Computed values

crystal, symmetry, system, theory, remark, result, measured
ZrCoZn, Cmcm, -0.8% uniaxial strain along [001], LDA, -, cell volume per atom 14.4 A^3/atom, -
PtCd2In, P4/mmm, -, PBEsol, -, lowest optical-branch frequency at the BZ center (negative for an imaginary mode) 63.22 1/cm; e-ph resistivity at room temperature (I ∥ ab) 9.673 μΩ·cm; c-axis ρ_e-ph at room temperature 10.40 μΩ·cm; λ_e-ph 0.434; 300 K electron mean free path 10.55 nm, -
MgCd2PClI2, Pm, on the lattice of MgCd2AsClI2, HSE06, -, calculated min. direct gap 2.432 eV, -
Rh2CdHg3, Cmmm, -3% uniaxial strain along [010], r²SCAN, -, unit cell dimension a 4.268 Å; length of lattice vector b 12.49 Å; c-axis length 4.018 Å; ρ 14.26 g/cc; mean nearest-neighbour distance 2.831 Å; minimum distance from Cd to its nearest neighbors 2.899 Å, -
CsLiSeO4, F-43m, -, r²SCAN, doubtful, harmonic mean of the directional hole effective masses 2.367 m0, -
Zn3Mg2STe4, R3m, -, r²SCAN, -, m_e* 0.18 m0, -
LaRh3B, Pm-3m, -, r²SCAN, -, cell volume per atom 15.4 A^3/atom, volume = 15.42 Å³/atom (diffraction)
CdGa2Se2Te2, C2, -, PET-OMAD-S (machine-learned potential), -, cell volume per atom 28.3 A^3/atom, -
Hg2MgSSe2, P3m1, -, r2SCAN+SOC, -, E_f -0.69 eV per atom, -
half-Heusler VCoSn, F-43m, -, HSE06, -, m_e* 1.28 m0, -
AlBNAs, Amm2, -, AK13, -, calculated min. direct gap 3.144 eV, -
NaSnH, P21/m, -, HSE06, -, cell volume per atom 21.8 A^3/atom, -